Simulation summary

Crystal & Symmetry & System & Theory & Calculated bandgap [eV] & experiment \\
\hline
Rb$_2$AuF$_5$ & P4/mmm, no. 123 & - & PBEsol+SOC & 0.2 & - \\
Zr3VC4 & Cmmm & on the lattice of Zr3TaC4 & HSE06 & 0.0 & - \\
zinc silicon nitride (ZnSiN$_2$) & R3m, no. 160 & external pressure of 15 GPa & PBE0 & 2.9 & - \\
Li$_2$GeSe$_3$ & Imm2, no. 44 & - & HSE06 & 1.5 & - \\
ScZrPd$_4$Ga$_2$ & P$\bar{6}$m2, no. 187 & - & r2SCAN & 0.0 & - \\
ordered Nb$_2$Si$_{0.5}$Ge$_{0.5}$C & P$\bar{6}$m2, no. 187 & - & r2SCAN & 0.0 & - \\
Zn4GaSn & Pmmm & - & PBEsol & 0.0 & - \\
B1 yttrium nitride & - & uniaxially strained by +3% along [001], zero transverse strain & GW (G0W0@HSE06) & 1.2 & unstrained YN (Fm-3m): band gap 1.5 eV \\
Y$_2$CrN & R$\bar{3}$m, no. 166 & - & HSE06 & 0.0 & - \\
ordered CaSn$_{0.5}$Ge$_{0.5}$Te$_2$ & P2/m, no. 10 & - & HSE06 & 1.6 & - \\
strontium dithionate (SrS$_2$O$_6$) & R3, no. 146 & - & HSE06+D3 & 7.0 & - \\
Sr$_2$CuAl & R3m, no. 160 & lattice parameters set to Sr$_2$PtAl values & HISS+SOC & 0.0 & - \\
Cd2Mg5Te7 & R3m & - & Hartree-Fock & 8.3 & - \\
AcCuSO$_6$ & P312, no. 149 & - & HSE06 & 2.5 & - \\
BaCu2HfS4 & I222 & +2.4% uniaxial strain along [100] & DD-RSH-CAM & 3.0 & - \\
LaInF6 & Fm-3m & - & HSE06 & 8.1 & - \\
BaMgBiF & P4/nmm, no. 129 & ε$_{biax}$ = +1% in the (001) plane & PBE0 & 2.2 & unstrained BaMgBiF (LaOAgS-type (1111) tetragonal, P4/nmm): band gap 0.9 eV (powder, diffuse reflectance) \\
TiHf4 & R-3m & - & LDA & 0.0 & - \\
monoclinic dicopper tin trisulfide & - & uniaxial strain ε = -0.5% along [001] & HSE06 & 0.5 & - \\
BeCdO$_2$ & I$\bar{4}$2d, no. 122 & external pressure of 6 GPa & N12-SX & 3.1 & - \\
ordered CdSe$_{0.5}$S$_{0.5}$ & P$\bar{4}$m2, no. 115 & 4:4 superlattice & HSE06 & 1.7 & - \\
bcc molybdenum & - & uniaxial strain ε = -3% along [001] & HSE06 & 0.0 & unstrained Mo (Im-3m): band gap 0 eV (a metal, no gap) \\
B1 lithium fluoride & - & ε$_{biax}$ = -1.6% in the (110) plane & DD-r2SCANH & 15.7 & unstrained LiF (Fm-3m): band gap 13.7 eV (single crystal, direct) \\
Ti$_2$VSi$_2$ & P4/mbm, no. 127 & uniaxial strain ε = +1% along [110] & PBEsol & 0.0 & - \\